- Mg3Mn4Fe9As8 in P4mm: r²SCAN formation energy from the elements -0.30 eV per atom
- titanium(III) chloride in R32, #155: PBE formation energy from the elements -1.61 eV per atom [lab value: TiCl3 (phase not stated): formation enthalpy -172.3 kcal/mol, or -1.868 eV/atom (298 K, reduction equilibria)]
- ThNaCsF6 in F-43m, #216: HSE06 formation energy from the elements -3.64 eV per atom
- InMnRu2 in Fm-3m, #225: r²SCAN largest atom-resolved magnetic moment 3.43 μB, magnetization 0.00 T, absolute spin polarisation at the Fermi level 0.0 %, E(lowest non-FM order) − E(FM) -32 meV per magnetic atom
- Mg2CO4 in Fd-3m, #227: r²SCAN calculated density 3.67 g cm⁻³, decomposition energy ΔEd (compound minus competing phases) 546 meV atom⁻¹, energy of cohesion 5.08 eV per atom
- RhBi3 in Pnma: PBE formation energy from the elements -0.14 eV per atom
- Na2SnB3 in R-3m: r²SCAN calculated density 3.17 g cm⁻³, decomposition energy ΔEd (compound minus competing phases) 96 meV atom⁻¹, energy of cohesion 4.07 eV per atom
- Gd3Si2O6Cl5 in C2/m, #12: r²SCAN formation energy from the elements -3.05 eV per atom
- ZrScLiO4 in P4322, #95: r²SCAN formation energy from the elements -3.43 eV per atom
- VO(OH) in Pmn21: r²SCAN formation energy from the elements -2.06 eV per atom
- VAsO4 in P21212: r²SCAN+U calculated min. direct gap 0.51 eV
- FeLa2BaS5 in I4/mcm, #140: r²SCAN calculated density 4.83 g cm⁻³, decomposition energy ΔEd (compound minus competing phases) 0 meV atom⁻¹, energy of cohesion 5.35 eV per atom
- Mn3Ca5O8 in F222, #22: r²SCAN+U calculated electronic band gap 3.04 eV
- NiSc5Si2 in Amm2, #38: r²SCAN calculated density 3.64 g cm⁻³, energy of cohesion 4.86 eV per atom, DOS at EF 0.923 per eV per atom
- K3SiTe3 in C2/m, #12: r²SCAN calculated density 3.32 g cm⁻³, decomposition energy ΔEd (compound minus competing phases) -93 meV atom⁻¹, energy of cohesion 2.99 eV per atom [lab value: density 3.36 g/cm³ (monoclinic, directly measured)]
- Cr3O5 in C2/c, #15: r²SCAN mean atomic volume 9.8 Å^3/atom
- Re2BaKO6 in P4/mmm, #123, no spin: r²SCAN formation energy from the elements -2.06 eV per atom
- BeSiO3 in R-3c, #167: r²SCAN formation energy from the elements -2.75 eV per atom
- W2TaLuB8 in P6/mmm, #191: r²SCAN bulk elastic modulus 285 GPa
- FeSeCl8 in Cm, #8: r²SCAN+rVV10 formation energy from the elements -0.67 eV per atom
- NaCrSi2O6 in C2/c: r²SCAN mean atomic volume 10.5 Å^3/atom [lab value: volume 10.47 Å³/atom (diffraction)]
- Ag2Li10O7 in I-4m2, #119: r²SCAN net magnetization 0.00 μ_B/atom
- IrTlO3 in R-3, #148: rev-vdW-DF2 formation energy from the elements -0.83 eV per atom
- NbCu4S4Cl in I-4, #82: r²SCAN+rVV10 calculated density 4.46 g cm⁻³, decomposition energy ΔEd (compound minus competing phases) 48 meV atom⁻¹, energy of cohesion 4.33 eV per atom
- PtMg2Si in P63/mmc, #194: r²SCAN mean atomic volume 17.2 Å^3/atom [lab value: volume 16.73 Å³/atom (diffraction)]
- CdBa2 in I4/mmm, #139: r²SCAN+rVV10 calculated density 4.66 g cm⁻³, decomposition energy ΔEd (compound minus competing phases) -10 meV atom⁻¹, energy of cohesion 2.18 eV per atom, DOS at EF 1.04 per eV per atom
- NaCoC2O6 in R3, #146: r²SCAN calculated density 3.32 g cm⁻³, decomposition energy ΔEd (compound minus competing phases) -6 meV atom⁻¹, energy of cohesion 5.32 eV per atom
- Au2CsSb in Fd-3m, #227: r²SCAN calculated electronic band gap 1.38 eV
- P2S8 in P1, #1: r²SCAN calculated density 2.01 g cm⁻³, decomposition energy ΔEd (compound minus competing phases) 88 meV atom⁻¹, energy of cohesion 3.11 eV per atom
- VErB4 in Cmmm, #65: PBE (remark: 4f moments left out) net magnetization 0.00 μ_B/atom
- Al3CeC3 in P63/mmc, #194: r²SCAN calculated density 4.75 g cm⁻³, decomposition energy ΔEd (compound minus competing phases) -37 meV atom⁻¹, energy of cohesion 5.72 eV per atom, DOS at EF 0.17 per eV per atom
- SnPtPrLi in Pnnm, #58: r²SCAN calculated density 8.55 g cm⁻³, decomposition energy ΔEd (compound minus competing phases) 93 meV atom⁻¹, DOS at EF 0.31 per eV per atom